Computed values

## PbSrHf2O6 (space group Pmm2)
MACE-MPA-0 (machine-learned potential) results
lowest Γ-point phonon frequency excluding acoustic modes (imaginary reported as negative): 38.18 cm-1

## BiSbS3 (space group R3m)
LDA results
cell volume per atom: 22 Å^3/atom

## Pb5SSeTe3 (space group I4mm)
PET-MAD-S 1.6 (machine-learned potential) results
remark: without LO-TO splitting
maximum zone-center phonon frequency (no LO-TO splitting): 186 cm-1

## 10H-ZnS (space group P63mc), +3% uniaxial strain along [11-20]
PET-OMat-S (machine-learned potential) results
cell volume per atom: 20 Å^3/atom
experiment: unstrained ZnS (10-layer polytype, P63mc): volume = 19.76 Å³/atom (diffraction)

## tantalum(IV) sulfide, ultrathin sheet, biaxial strain ε∥ = +1%
PET-OMat-S (machine-learned potential) results
lowest Γ-point phonon frequency excluding acoustic modes (imaginary reported as negative): 222.2 cm-1

## MgZnCl4 (space group P2/m)
PBEsol+D3 results
formation energy from the elements: -1.7 eV atom⁻¹

## GeO2 (space group P-3m1)
HSE06@PBE results
calculated lowest direct band-gap energy E_dir: 4.804 eV
experiment: GeO2 (rutile, P42/mnm): band gap = 4.68 eV (10 K, optical absorption)

## ordered Ta0.25Nb0.75N (space group Pmm2)
PET-MAD-S 1.6 (machine-learned potential) results
remark: without LO-TO splitting
maximum zone-center phonon frequency (no LO-TO splitting): 629 cm-1

## MoVS2Te2 (space group P3m1), uniaxial strain ε = -1.5% along [1-100]
PBE+D3(BJ) results
cell volume per atom: 20 Å^3/atom

## ordered In0.8Ga0.2Bi (space group R3m), biaxial ε∥ = +2.25%, (0001) plane
PBE results
strain energy: 6.844 meV per atom
average in-plane normal stress (+ tensile, − compressive): 1.213 GPa

## RuCuAl4 (space group P4/mmm), at 2.5 GPa
PBEsol results
lattice parameter along the a axis: 4.235 Å
cell length c: 5.380 Å
density: 4.690 g cm⁻³
mean NN distance: 2.503 Å
average nearest-neighbor distance at the 10-coordinate Ru site: 2.538 Å

## MnVC2 (space group P-6m2), uniaxial strain ε = -3% along [0001]
PBE results
density of states within about 0.2 eV of the Fermi energy: 0.472 states/eV per atom
average electron speed at the Fermi level: 2.346 10⁵ m/s